r2SCAN+U predicts that Ni₄CaO₈ [R3̄m, No. 166] has a largest spin magnetic moment in an atom-centered sphere of 1.68 Bohr magnetons.

r2SCAN+rVV10 predicts that YAgRbCl₆ [C2, No. 5] has a largest spin magnetic moment in an atom-centered sphere of 0.40 Bohr magnetons.

r2SCAN gives Li3PaZr2Se6 [C2/m] a largest spin magnetic moment in an atom-centered sphere of 0.93 Bohr magnetons.

r2SCAN+U gives Ti₂AlO₄ [I4̄, No. 82] a largest spin magnetic moment in an atom-centered sphere of 0.94 Bohr magnetons.

r2SCAN gives Rh₂CoTi₃ [P4/mmm, No. 123] a largest spin magnetic moment in an atom-centered sphere of 1.59 Bohr magnetons.

r2SCAN gives Pt₃Pd₂Ti₄ [C2/m, No. 12] a largest spin magnetic moment in an atom-centered sphere of 0.57 Bohr magnetons.

r2SCAN predicts that Ru₂CaO₆ [P3̄1m, No. 162] has a largest spin magnetic moment in an atom-centered sphere of 1.43 Bohr magnetons.

r2SCAN+U predicts that SrFeCmHfO₆ [F4̄3m, No. 216] has a largest spin magnetic moment in an atom-centered sphere of 6.77 Bohr magnetons.

r2SCAN+rVV10 predicts that MnAu3Te4 [P-43m] has a largest spin magnetic moment in an atom-centered sphere of 4.30 Bohr magnetons.

r2SCAN+U predicts that Fe₂Ba₂O₅ [Imma, No. 74] has a largest spin magnetic moment in an atom-centered sphere of 3.96 Bohr magnetons and an energy of the lowest competing magnetic order relative to the lowest altermagnetic order of -28 meV per magnetic atom. In the lab, BaFeO2.5 (monoclinic vacancy-ordered perovskite, P21/c) shows an ordered moment of 3.8 μB (for Fe, 300 K, neutron powder diffraction).

r2SCAN+U gives PdNiO₃ [C2/c, No. 15] a largest spin magnetic moment in an atom-centered sphere of 1.58 Bohr magnetons, a mean spin splitting ⟨ΔEs⟩ of the filled bands (topmost 1 eV) of 0.053 eV, an average spin splitting in the lowest 1 eV of unoccupied states of 0.035 eV and an energy of the lowest competing magnetic order relative to the lowest altermagnetic order of 0.4 meV per magnetic atom.

r2SCAN predicts that BaCa2RhO5 [Immm] has a largest spin magnetic moment in an atom-centered sphere of 0.42 Bohr magnetons.

r2SCAN gives ScHfCr4 [F222] a largest spin magnetic moment in an atom-centered sphere of 2.88 Bohr magnetons and an energy of the lowest competing magnetic order relative to the lowest altermagnetic order of -3.1 meV per magnetic atom.

r2SCAN gives CoZrAs₂ [P4/nmm, No. 129] a largest spin magnetic moment in an atom-centered sphere of 1.01 Bohr magnetons.

r2SCAN predicts that Pt₃Fe₂W [P4/mmm, No. 123] has a largest spin magnetic moment in an atom-centered sphere of 3.30 Bohr magnetons.

r2SCAN predicts that TiPd3Al2 [P4/mmm] has a largest spin magnetic moment in an atom-centered sphere of 0.76 Bohr magnetons.

r2SCAN+U predicts that VSnSrO₅ [C2/c, No. 15] has a largest spin magnetic moment in an atom-centered sphere of 0.72 Bohr magnetons.

r2SCAN gives Sr2BiIrO6 [P21/c] a largest spin magnetic moment in an atom-centered sphere of 0.79 Bohr magnetons, a mean spin splitting ⟨ΔEs⟩ of the filled bands (topmost 1 eV) of 0.046 eV, an average spin splitting in the lowest 1 eV of unoccupied states of 0.050 eV, a highest degree of spin polarisation of an electric current of 46 % and an energy of the lowest competing magnetic order relative to the lowest altermagnetic order of 4.9 meV per magnetic atom.

r2SCAN+U predicts that TlMnPuBr6 [P-31c] has a largest spin magnetic moment in an atom-centered sphere of 4.81 Bohr magnetons.

r2SCAN gives Co₂TaSc₂ [Immm, No. 71] a largest spin magnetic moment in an atom-centered sphere of 0.42 Bohr magnetons.

r2SCAN predicts that NbTiY₂Si₂ [P4̄m2, No. 115] has a largest spin magnetic moment in an atom-centered sphere of 0.16 Bohr magnetons.

r2SCAN gives Ni₂CoTa [I4/mmm, No. 139] a largest spin magnetic moment in an atom-centered sphere of 1.28 Bohr magnetons.

r2SCAN gives Ag₂YGdSe₄ [Cmm2, No. 35] a largest spin magnetic moment in an atom-centered sphere of 6.98 Bohr magnetons.

r2SCAN predicts that GdLi₃Sb₂ [P3̄m1, No. 164] has a largest spin magnetic moment in an atom-centered sphere of 7.07 Bohr magnetons.

r2SCAN+U predicts that BiMo2F11 [Ibam] has a largest spin magnetic moment in an atom-centered sphere of 1.15 Bohr magnetons and an energy of the lowest competing magnetic order relative to the lowest altermagnetic order of -6.7 meV per magnetic atom.

r2SCAN predicts that MnMg₂N₂ [C2/m, No. 12] has a largest spin magnetic moment in an atom-centered sphere of 2.94 Bohr magnetons.

r2SCAN+U predicts that V₂CaO₄ [Fddd, No. 70] has a largest spin magnetic moment in an atom-centered sphere of 1.55 Bohr magnetons and an energy of the lowest competing magnetic order relative to the lowest altermagnetic order of -3.5 meV per magnetic atom. In the lab, V2CaO4 (monoclinic distorted CaFe2O4-type, P21/c) shows an ordered moment of 1.01 μB (single crystal, for V, 6 K, single-crystal neutron diffraction).

r2SCAN predicts that GdCuSn [P63mc] has a largest spin magnetic moment in an atom-centered sphere of 7.11 Bohr magnetons and an energy of the lowest competing magnetic order relative to the lowest altermagnetic order of -17 meV per magnetic atom. As measured, it has an ordered moment of 6 μB (polycrystal, for Gd, 4 K, neutron powder diffraction).

r2SCAN predicts that Fe4GaAl3 [Pmmm] has a largest spin magnetic moment in an atom-centered sphere of 2.51 Bohr magnetons.

r2SCAN+rVV10 gives C₄H₄CoN₂O₆V₂ [C2/c, No. 15] a largest spin magnetic moment in an atom-centered sphere of 2.49 Bohr magnetons, a mean spin splitting ⟨ΔEs⟩ of the filled bands (topmost 1 eV) of 0.018 eV, an average spin splitting in the lowest 1 eV of unoccupied states of 0.029 eV and an energy of the lowest competing magnetic order relative to the lowest altermagnetic order of 0.6 meV per magnetic atom.

r2SCAN gives Zn₃V₂ [I4/mmm, No. 139] a largest spin magnetic moment in an atom-centered sphere of 1.67 Bohr magnetons.

r2SCAN predicts that PaPdS₃ [P2₁/c, No. 14] has a largest spin magnetic moment in an atom-centered sphere of 0.27 Bohr magnetons and an energy of the lowest competing magnetic order relative to the lowest altermagnetic order of -20 meV per magnetic atom.